DFT results

Within B1WC, Au2ZnSiTe4 (I-4) is found to have a theoretical smallest direct gap of 0.705 eV. In2Al3As5 (I-4m2) (in the Ga2Al3As5 lattice) was studied in DD-PBE0+SOC, where its theoretical smallest direct gap equals 1.602 eV. LiAlSe2 (I-42d) was studied in WC, where its theoretical smallest direct gap equals 2.902 eV. Experimentally, LiAlSe2 (Pna21) has a band gap of 3.6 eV (powder, optical band gap). Within DD-RSH-CAM, monoclinic AgCNS (+4.5% [010]/[100] shear strain) is found to have a theoretical smallest direct gap of 4.815 eV. Within r2SCAN+rVV10, MoSeTe (R3m) is found to have a theoretical smallest direct gap of 1.365 eV. In2O3 (Pbcn) (-1.5% (010) biaxial strain) was studied in LDA, where its theoretical smallest direct gap equals 1.034 eV. When unstrained In2O3 (bixbyite, Ia-3) is measured, the optical gap is 3.71 eV. YGaAl2N4 (Cm) was studied in mBJ, where its theoretical smallest direct gap equals 3.907 eV. Ag2ZnPbS4 (I-4) was studied in HISS, where its theoretical smallest direct gap equals 1.362 eV and its hole mass (harmonic mean over directions) equals 0.397 m_e. Within r2SCAN, Mg3BN3 (P4/mmm) (uniaxially strained by +1% along [001]) is found to have a theoretical smallest direct gap of 0.936 eV. kesterite Cu2ZnSnSe4 (+3% [110]/[001] shear strain) was studied in HISS, where its theoretical smallest direct gap equals 1.368 eV, its energy relative to the unstrained cell equals 2.603 meV/atom and its shear stress equals 1.198 GPa. In the lab, unstrained Cu2ZnSnSe4 (kesterite, I-4) shows a band gap of 1.05 eV (300 K, direct). Within r2SCAN, B3As2Sb (I-4m2) (+4.5% [001]/[110] shear strain) is found to have a theoretical smallest direct gap of 0.928 eV. Ba2GaNbO6 (Fm-3m) (+3% (111) biaxial strain, out-of-plane dimension fixed) was studied in HISS, where its theoretical smallest direct gap equals 5.279 eV.